{"compound": "marcasite FeS2", "system": "(001) biaxial strain, ε = +1.5%", "method": "PET-OMat-S (machine-learned potential)", "strain energy [meV per atom]": 5.977, "mean in-plane stress σ∥ (positive = tensile) [GPa]": 4.484}
{"compound": "Ti2Zn3Ga", "space_group": "No. 25", "method": "r2SCAN+SOC", "remark": "doubtful: it includes the strain energy of another functional's geometry", "formation energy from the elements [eV/atom]": -0.32}
{"compound": "In3GaP3As", "space_group": "Amm2", "system": "+3% biaxial strain in the (001) plane, other dimensions held", "method": "r2SCAN meta-GGA", "remark": "without LO-TO splitting", "ω_max(Γ) [1/cm]": 312}
{"compound": "Al4Nb7Mo", "space_group": "No. 139", "method": "HSE06 hybrid DFT", "average DOS within approximately ±0.4 eV of the Fermi level [states/eV per atom]": 0.566}
{"compound": "Ti5Ru", "space_group": "No. 65", "method": "TM", "average DOS within approximately ±0.2 eV of the Fermi level [states/eV per atom]": 1.204}
{"compound": "CsRbLi2Zn2O4", "space_group": "No. 21", "method": "DFT (PBEsol)", "bulk modulus K [GPa]": 55}
{"compound": "LaFBr2", "space_group": "No. 194", "system": "-1.5% strain applied along the [11-20] axis", "method": "PBEsol+D3(BJ)", "remark": "doubtful: it relaxed to a cell whose proportions differ from the given one's by over 8%", "strain energy [meV per atom]": 1.452, "uniaxial stress (tension positive) [GPa]": -1.331}
{"compound": "Lu2MnCo2", "space_group": "No. 71", "system": "lattice parameters set to Y2MnCo2 values", "method": "r2SCAN meta-GGA", "remark": "doubtful", "lowest ω_opt(Γ) (< 0 if imaginary) [1/cm]": 60.95}
{"compound": "TiNb2Mo3", "space_group": "Cmm2", "method": "DFT (PBEsol)", "bulk modulus K [GPa]": 207}
{"compound": "TaP", "space_group": "No. 109", "system": "-2.4% [110] uniaxial strain, lateral dimensions fixed", "method": "r2SCAN meta-GGA", "remark": "without LO-TO splitting", "ω_max(Γ) [1/cm]": 422, "experimental value": "unstrained TaP (non-centrosymmetric body-centred tetragonal (NbAs type), I41md): highest zone-centre phonon 410.9 cm⁻¹ (single crystal, 300 K, polarized micro-Raman)"}
{"compound": "YTiPtPd", "space_group": "No. 216", "system": "lattice parameters set to YScPtPd values", "method": "r2SCAN meta-GGA", "average nearest-neighbour interatomic distance [Å]": 2.939, "mean Ti-site bond distance (CN = 8) [Å]": 2.939}
{"compound": "SrAl2O4", "space_group": "No. 227", "method": "rigid-ion Morse (force field)", "cell volume per atom [Å3/atom]": 11.7, "experimental value": "SrAl2O4 (P21): volume 13.71 Å³/atom (diffraction)"}
{"compound": "HfCuZn6", "space_group": "No. 123", "method": "TASK", "average DOS within approximately ±0.2 eV of the Fermi level [states/eV per atom]": 0.253}
{"compound": "NbRh3In2", "space_group": "No. 123", "method": "MS-PBEl", "average DOS within approximately ±0.2 eV of the Fermi level [states/eV per atom]": 0.532}
{"compound": "Rb2NaInF6", "space_group": "I4/m", "method": "r2SCAN meta-GGA", "remark": "doubtful; without LO-TO splitting", "ω_max(Γ) [1/cm]": 514}
{"compound": "K2TeI6", "space_group": "No. 225", "method": "PET-MAD-S 1.6 (machine-learned potential)", "remark": "without LO-TO splitting", "ω_max(Γ) [1/cm]": 168}
{"compound": "CsPbTlCl6", "space_group": "No. 149", "system": "+2% (11-20) biaxial strain, out-of-plane dimension fixed", "method": "HSE06 hybrid DFT", "calculated minimum direct energy gap [eV]": 3.161}
{"compound": "Ca6TiS8", "space_group": "No. 225", "method": "HSE06 hybrid DFT", "calculated VBM–CBM gap [eV]": 2.57}
{"compound": "Pt2CuAl", "space_group": "No. 47", "method": "HISS", "cell volume per atom [Å3/atom]": 13.7}
{"compound": "ScGaN2", "space_group": "P2/m", "system": "+1.2% biaxial strain in the (100) plane", "method": "r2SCAN meta-GGA", "lowest ω_opt(Γ) (< 0 if imaginary) [1/cm]": -56.76}
{"compound": "GdScO3", "space_group": "No. 62", "system": "+1% strain applied along the [100] axis", "method": "SevenNet-l3i5 (machine-learned potential)", "lowest ω_opt(Γ) (< 0 if imaginary) [1/cm]": 69.70}
{"compound": "Pd2SSe", "space_group": "P-4m2", "method": "TM", "average DOS within approximately ±0.2 eV of the Fermi level [states/eV per atom]": 0.281, "Fermi-surface average of vF [10⁵ m/s]": 2.027}
{"compound": "Lu3AuO6", "space_group": "No. 2", "method": "N12", "hole eff. mass (directional harmonic avg.) [m_e]": 1.804}
{"compound": "MgV2O6", "space_group": "No. 12", "method": "DFT (PBEsol)", "ε(0)": 11.7}